Computed values

We ran B3LYP on CeO2 [No. 136] and found that its calculated VBM–CBM gap is 3.9 eV. Experiment gives CeO2 (fluorite, Fm-3m) a band gap of 3.2 eV (single crystal, UV-visible absorption).

We ran PBE+D3(BJ) on ordered MoS1.5Se0.5 [No. 156] (-1.5% uniaxial deformation along [1-100]) and found that its calculated VBM–CBM gap is 0.7 eV. In the lab, MoS1.5Se0.5 (alloy, P63/mmc) shows an optical gap of 1.79 eV (1 layer, photoluminescence).

When InGaAlAs3 [No. 31] is calculated with HSE06@PBE, the calculated VBM–CBM gap is 1.5 eV.

We ran PW91 on ZnAg2Ge [No. 225] (using the LiAg2Ge cell parameters) and found that its calculated VBM–CBM gap is 0.0 eV.

We ran GGA-PBEsol on InGaAl2N4 [No. 6] (biaxially strained by +2.25% in the (010) plane, cell otherwise fixed) and found that its calculated VBM–CBM gap is 1.3 eV.

When CsSnI2Br [No. 123] (Pmmm site ordering) is calculated with GGA-PBE (remark: doubtful: the gap is so narrow that the bands may be crossed or inverted), the calculated VBM–CBM gap is 0.1 eV. Experiment gives CsSnI2Br (phase not stated) an optical gap of 1.37 eV (Tauc plot).

When MnFe2Ni3 [P4/mmm] (-0.5% biaxial strain in the (001) plane) is calculated with LDA, the calculated VBM–CBM gap is 0.0 eV.

When a two-dimensional (2D) nanosheet of GeCrTe3 (under an in-plane biaxial strain of +3.2%) is calculated with GGA-PBEsol, the calculated VBM–CBM gap is 0.6 eV.

We ran WC on CoAgAl2 [No. 123] (biaxially strained by -3% in the (001) plane, cell otherwise fixed) and found that its calculated VBM–CBM gap is 0.0 eV.

When Ca3Ag3SbPAs [P-6] (-0.5% biaxial strain in the (0001) plane) is calculated with GGA-PBEsol, the calculated VBM–CBM gap is 0.0 eV.

We ran BLYP+D3 on Mg2ZnO3 [No. 187] and found that its calculated VBM–CBM gap is 2.2 eV.

When VMn3N [No. 221] is calculated with LAK, the calculated VBM–CBM gap is 0.0 eV.

When ordered Mg0.5Zn0.5O [No. 166] (+1% uniaxial deformation along [1-100]) is calculated with mBJ, the calculated VBM–CBM gap is 4.5 eV. Experimentally, Mg0.5Zn0.5O (alloy) has a band gap of 4.5 eV (film).

We ran GW (G₀W₀@LDA) on cubic WO3 (biaxial ε∥ = +1.6%, (001) plane) and found that its calculated VBM–CBM gap is 1.1 eV. Measurements on unstrained WO3 (P21/c) find a band gap of 2.7 eV.

When SrAl2HfO6 [No. 123] (using the BaAl2HfO6 cell parameters) is calculated with r²SCAN, the calculated VBM–CBM gap is 2.5 eV.

We ran HSE06@PBE on Pb2P2O7 [No. 14] (biaxial ε∥ = +4.5%, (001) plane) and found that its calculated VBM–CBM gap is 5.2 eV.

When CaIrO3-type Ga2O3 is calculated with GGA-PBEsol, the calculated VBM–CBM gap is 1.4 eV. In experiments on Ga2O3 (β, C2/m), the band gap is 5.0 eV.

We ran HSE on Ba2SnSi2O8 [No. 100] and found that its calculated VBM–CBM gap is 4.8 eV.

We ran GFN1-xTB (tight binding) on alpha-Si3N4 [No. 159] (biaxially strained by -1.5% in the (10-10) plane, cell otherwise fixed) and found that its calculated VBM–CBM gap is 4.8 eV. Measurements on unstrained Si3N4 (P31c) find an optical gap of 5.6 eV (powder, diffuse reflectance edge).

We ran rev-vdW-DF2 on GeO [No. 36] and found that its calculated VBM–CBM gap is 1.8 eV.

We ran PBE0@PBE on ordered Mg0.25Zn0.75O [No. 6] and found that its calculated VBM–CBM gap is 3.7 eV. As measured, Mg0.25Zn0.75O (alloy, wurtzite, P63mc) has a band gap of 3.8 eV (film, 300 K, optical absorption).

We ran GGA-PBE on Ruddlesden–Popper Ba3Zr2O7 and found that its calculated VBM–CBM gap is 3.2 eV.

We ran PBE+D3(BJ) on NbWS3Te [No. 156] (biaxial ε∥ = +1.6%, (0001) plane) and found that its calculated VBM–CBM gap is 0.0 eV.

We ran HSE on LiCoPO4 [I-4] and found that its calculated VBM–CBM gap is 5.1 eV. Experiment gives LiCoPO4 (Pnma) an optical gap of 4.6 eV (powder, main absorption edge in diffuse reflectance).

We ran HSEsol on GeC7 [No. 215] and found that its calculated VBM–CBM gap is 3.4 eV.

When In2GaAlSb4 [Pmm2] (+2% biaxial strain in the (001) plane) is calculated with GGA-PBE, the calculated VBM–CBM gap is 0.0 eV.

When HfOF2 [P4/mmm] (at 3 GPa) is calculated with HSE, the calculated VBM–CBM gap is 5.6 eV.

We ran GGA-PBE on Mg3Zn2O5 [R-3m] and found that its calculated VBM–CBM gap is 3.0 eV.

We ran HSEsol on stishovite (SiO2) and found that its calculated VBM–CBM gap is 7.1 eV. Experimentally, SiO2 (P42/mnm) has an optical gap of 8.75 eV (single crystal, 290 K, optical absorption threshold).

When Pb2HfTiO6 [Pmm2] (+2% uniaxial strain along [010]) is calculated with GGA-PBEsol, the calculated VBM–CBM gap is 2.3 eV.

When Ti3Pt3Ge2Si [No. 119] is calculated with HSE03, the calculated VBM–CBM gap is 1.5 eV.

When a sheet of TlGaSSe is calculated with HSE, the calculated VBM–CBM gap is 1.2 eV.